Simulation summary

With DFT (LDA), we obtain for silicon tetrafluoride (I-43m) an atomic volume of 13 A^3/atom. Experiment gives SiF4 (I-43m) a volume of 15.83 Å³/atom (diffraction).

With DFT-r2SCAN, we obtain for AlCo2Ta2As (I-42d) a formation energy of -0.5 eV atom⁻¹.

Calculations on Mn2MgGeO6 (R3) with MACE-MPA-0 (machine-learned potential) (remark: not the ground state) yield a GH of 73.03 GPa, an isotropic Young's modulus in the Voigt–Reuss–Hill (VRH) scheme of 190.3 GPa, an elastic constant C11 of 288.8 GPa, an elastic constant C12 of 125.8 GPa, an elastic constant C13 of 95.61 GPa and an elastic constant C33 of 248.0 GPa.

With DFT-PBEsol, we obtain for Y6As2SbBi3 (C2/m) (under uniaxial strain of -4.5% in the [100] direction) a computed Eg of 0.0 eV.

Calculations on Ga2Si2S7 (C2/m) with DFT-r2SCAN yield an atomic volume of 22 A^3/atom.

With PET-OMat-S (machine-learned potential), we obtain for Pt2Nb (Fd-3m) (remark: without LO-TO splitting) a highest Γ-point phonon frequency of 288 cm-1.

Calculations on Sn2CdSe3 (Immm) with SCAN yield a formation energy of -0.4 eV atom⁻¹.

Calculations on Al4InPAs4 (Imm2) with DFT-PBEsol yield a bulk elastic modulus of 71 GPa.

Calculations on pyrite iridium oxide (10 GPa) with DFT-PBEsol yield a computed Eg of 0.0 eV. In experiments on IrO2 (rutile, P42/mnm) at ambient pressure, the band gap is 0 eV (metallic, no gap).

With DFT-PBEsol, we obtain for Hg2U (P6/mmm) a volumetric mass density of 16.18 g/cm³, a mean nearest-neighbour distance of 2.934 Å, a cell length a of 5.061 Å, a lattice constant c of 2.957 Å and a mean distance between the mercury site and the 11 closest atoms of 3.121 Å. In experiments on it, the density is 15.29 g/cm³ (hexagonal) and a = 4.986, c = 3.225 Å (hexagonal).

Calculations on silver carbonate (P2_1/m) (under uniaxial strain of -1% in the [001] direction) with DFT-r2SCAN (remark: doubtful) yield a reciprocal of the direction-averaged inverse hole effective mass of 1.141 m0.

With PBEsol+U, we obtain for lanthanum diantimonide (P4/nmm) an electronic density of states near the Fermi level (within about 0.4 eV) of 0.712 states/eV per atom.